| Crystal | Symmetry | Case | Method | Theoretical Eg^dir [eV] | experimental value |
|---|---|---|---|---|---|
| HfO2 | P42/nmc | +1% uniaxial strain along [001] | PBE0@PBE | 7.275 | unstrained HfO2 (phase not stated): smallest direct gap 5.9 eV |
| zirconium disulphide (ZrS2) | P-3m1 | - | HSE06 | 2.268 | - |
| Zn2SSe | P3m1 | -1.5% uniaxial strain along [11-20] | HSE06@PBE | 2.417 | - |
| BN | P-6m2 | -1.6% biaxial strain in the (0001) plane | r2SCAN+rVV10 | 5.209 | BN (hexagonal (h-BN), P63/mmc): smallest direct gap 6.45 eV (film, doped, 300 K, photocurrent excitation spectroscopy) |
| InAgSi2O6 | I-42m | at 4 GPa | r²SCAN | 1.839 | - |
| Zr2Br5Cl3 | P1 | - | PBE+D2 | 2.812 | - |
| Na2TaNbO6 | R3 | (0001) in-plane biaxial strain of +3%, no out-of-plane cell relaxation | r²SCAN | 3.157 | - |
| HfZrTi2O8 | Pmm2 | +1.2% [001] uniaxial strain | HSE06+D3(BJ)-ATM | 3.772 | - |